Crystal  Symmetry  Case  Method  Remark  Result  experiment
PtRuP  F-43m  -  PBEsol+DMFT  -  maximum long-time d-shell magnetic moment in the paramagnetic phase 0.062 μB; maximum short-time (τ = 0) d-shell moment 1.458 μB; quasiparticle mass enhancement 1/Z 1.112  -
zinc telluride  F-43m  -  PBEsol  -  average volume per atom 28 Å3/atom  volume 28.08 Å³/atom (diffraction)
SnIrBaGe  P4/nmm  palladium on the iridium site (Pd(Ir)), substituted fraction x = 1/8  r²SCAN+D3(BJ)  -  N(E) within ~0.4 eV of EF 0.446 states/eV per atom  -
Pd₆MnMg  I4mm  -  PBEsol  -  lowest ω_opt(Γ) (< 0 if imaginary) 100.5 cm^-1  -
VIr8  I4/mmm  neutral V-on-Ir antisite (next to 11 Ir and 1 V), 27-atom cell  PBEsol  -  N(E) within ~0.4 eV of EF 0.912 states/eV per atom  -
CuPd₆Ba₂P  R-3m  -  PET-OMat-S (machine-learned potential)  without LO-TO splitting  highest Γ-point phonon frequency 385 cm^-1  -
yttrium disilicide  -  (10-11)-cut slab, thickness of about 8 Å, with substitution of the outermost Si by Ga  HSE06  -  N(E) within ~0.2 eV of EF 0.347 states/eV per atom  -
AuY₂P₂O (110) surface  C2/m  t_film = 11.5 Å  HSE06  -  theoretical Eg (direct) 0.910 eV  -
Al₄Co  I4/mmm  neutral aluminum on the cobalt site (Al(Co)), 25-atom host supercell, Co-rich regime  MACE-MPA-0 (machine-learned potential)  -  ΔEf 2.0 eV  -
pyrite-type GeN₂  -  bromine on the germanium site (Br(Ge)), substituted fraction x = 1/8  rMS-RPBEl  -  theoretical largest gap near EF 0.509 eV; theoretical ε(lowest unoccupied) − ε(highest occupied) 0.063 eV  -
CuRh₂Sc₃  P2/m  -  r2SCAN  -  N(E) within ~0.4 eV of EF 0.555 states/eV per atom  -
Ge₇S₂Se₂Te₃  Cm  neutral selenium on the sulfur site (Se(S)) (site 1 of 2), 56-atom cell, chemical potentials of the pure elements  PBEsol  -  ΔEf 0.0 eV  -
GaZn₈Ag₂ (100) surface  C2/m  t_film = 13.4 Å  HSE06  -  N(E) within ~0.2 eV of EF 0.255 states/eV per atom  -
SrBaSbI  R3m  -  PBEsol  -  enthalpy of formation -1.5 eV atom⁻¹  -
In₂Sc₃Te₆  C2/m  -  r2SCAN  -  cell parameter a 7.274 Å; b lattice parameter 12.60 Å; lattice parameter c 7.958 Å  -
Mn₂NiTe₄  I4₁/amd  iron on the nickel site (Fe(Ni)), substituted fraction x = 1/4  PBEsol+DMFT  -  maximum long-time d-shell magnetic moment in the paramagnetic phase 3.075 μB; maximum short-time (τ = 0) d-shell moment 3.316 μB  -